A thin film exposing the (010) face of ordered Mg$_{0.5}$Cd$_{0.5}$S (~13 Å thick, outermost Mg replaced by Zn) was studied in MS1, where its E$_{vac}$ − E$_{VBM}$ equals 5.4 eV. Within sX-LDA, tetragonal ordered Mg$_{0.5}$Cd$_{0.5}$Sn$_{4}$Te$_{5}$ (space group P4/m) is found to have a calculated band gap of 0.0 eV. tetragonal CuBa$_{2}$O$_{4}$(0 0 1) (space group I4/mmm) (12.8 Å thick layer) was studied in PBEsol+DMFT, where its maximum dynamically screened moment of a d shell in the paramagnetic state equals 0.064 Bohr magnetons, its largest instantaneous d-electron local moment equals 0.882 Bohr magnetons and its quasiparticle mass renormalization equals 1.073. Substitutional Ba on the K site (site 1 of 2) in rhombohedral BiK$_{2}$RbI$_{6}$ (space group R3) (on 1 of 8 sublattice sites) was studied in PBEsol, where its net μ$_{spin}$ per cell equals 1 Bohr magnetons and its largest local spin magnetic moment μ$_{spin}$ equals 0.137 Bohr magnetons. A neutral As-on-Pd antisite (12-fold site) in tetragonal Pd$_{5}$PtAs (space group P4/mmm) (28-atom host supercell) was studied in SCAN+rVV10, where its mean density of states in a window of roughly ±0.4 eV centred on E$_{F}$ equals 0.658 states/eV per atom. Within r2SCAN, fluorite NpO$_{2}$ is found to have a formation energy per atom of -3.7 eV/atom. Experiment gives it a formation enthalpy of -1074 kJ/mol (single crystal, 298.15 K). Within HISS, a thin film exposing the (110) face of Pt$_{2}$YCa (ca. 10 Å thick, in the ordered crystal's own setting, outermost Ca sites occupied by Cd) (remark: doubtful) is found to have a mean density of states in a window of roughly ±0.2 eV centred on E$_{F}$ of 0.386 states/eV per atom. Ti substituting for Hf in a sheet of HfTaS2Se2 (1 in 6) was studied in r²SCAN+rVV10, where its calculated electronic gap between occupied and empty levels equals 0.035 eV. Within optB86b-vdW, a neutral vacant Pd site (site 2 of 2) in tetragonal ZnPd$_{6}$Zr (space group P4/mmm) (32-atom cell, chemical potentials of the pure elements) (remark: doubtful: it includes the strain energy of another functional's geometry) is found to have a ΔE$_{f}$ of 1.8 eV. Within PBEsol, Pd substituting for Ni in TbNiBC (space group P4/nmm) (1 in 8) is found to have a mean density of states in a window of roughly ±0.4 eV centred on E$_{F}$ of 1.630 states/eV per atom, a spin polarisation of the electronic states near the Fermi level of -84.35 %, a net μ$_{spin}$ per cell of 48.99 Bohr magnetons and a largest local spin magnetic moment μ$_{spin}$ of 5.984 Bohr magnetons. monoclinic Co$_{2}$TaTe$_{3}$ (space group P2$_{1}$/m) was studied in HSE06, where its largest local spin magnetic moment μ$_{spin}$ equals 1.887 Bohr magnetons. C14 Ni$_{3}$Nb$_{2}$Si(10$\bar{1}$0) (4.2 Å thick layer) was studied in LDA, where its mean density of states in a window of roughly ±0.2 eV centred on E$_{F}$ equals 1.379 states/eV per atom. Within PET-OMat-S (machine-learned potential), trigonal Ni$_{3}$Pd$_{4}$Co(11$\bar{2}$0) (space group P3m1) (6.6 Å thick layer) is found to have a surface energy γ of 1.6 J m-2. Within r2SCAN, hexagonal MoTaSi (space group P$\bar{6}$2m) is found to have a unit cell dimension a of 6.911 Å, a cell length c of 3.314 Å, a crystallographic density D$_{x}$ of 11.08 g/cc, a mean NN distance of 2.556 Å and a shortest interatomic distance of 2.441 Å. tetragonal Mo$_{5}$W$_{2}$Ta (space group P4$_{2}$/mmc) was studied in PBEsol, where its V/N equals 16 Å^3/atom. Within PBEsol, a neutral vacant Bi site (site 2 of 4) in tetragonal Bi$_{8}$Ag$_{3}$Ca$_{4}$ (space group P$\bar{4}$m2) (30-atom cell, chemical potentials of the pure elements) is found to have a ΔE$_{f}$ of 0.6 eV. Within r2SCAN, rhombohedral ZrPbO$_{3}$ (space group R$\bar{3}$) is found to have a calculated band gap of 3.3 eV. Within PBEsol, monoclinic Mo$_{2}$Ta$_{2}$Si$_{2}$BC$_{5}$ (space group Cm) (short dopant–dopant distance) is found to have a mean density of states in a window of roughly ±0.4 eV centred on E$_{F}$ of 0.485 states/eV per atom. Within PET-OMat-S (machine-learned potential), tetragonal GaNi$_{2}$V (space group P4/mmm) is found to have a V/N of 12 Å^3/atom. Experimentally, GaNi2V (Fm-3m) has a volume of 12.23 Å³/atom (diffraction). Within r2SCAN, tetragonal In$_{3}$Pd$_{4}$Hf(1 0 0) (space group I4/mmm) (11.6 Å thick layer) is found to have a mean density of states in a window of roughly ±0.2 eV centred on E$_{F}$ of 0.405 states/eV per atom. rhombohedral V$_{2}$S$_{3}$ (space group R$\bar{3}$c) was studied in PBEsol, where its unit cell dimension a equals 5.575 Å, its cell length c equals 16.66 Å, its crystallographic density D$_{x}$ equals 4.399 g/cc, its mean NN distance equals 2.303 Å and its shortest interatomic distance equals 2.303 Å. Measurements on V2S3 (monoclinic) find a density of 4.7 g/cm³. In3GaAl8As12 (space group Cm) was studied in PBEsol+D3(BJ) (remark: doubtful: it includes the strain energy of another functional's geometry), where its mixing enthalpy with respect to Imm2 InAl$_{2}$As$_{3}$ and Imm2 GaAl$_{2}$As$_{3}$ equals 1.898 meV per atom. tetragonal Al$_{5}$Ni$_{2}$Co$_{2}$Ru(1 1 0) (space group P4mm) (8.2 Å thick layer) was studied in HSE12s, where its magnetic moment equals 0.3 Bohr magnetons per atom. tetragonal Ni$_{4}$Ir$_{3}$ (space group I4/mmm) was studied in r²SCAN+rVV10, where its mean density of states in a window of roughly ±0.4 eV centred on E$_{F}$ equals 1.396 states/eV per atom.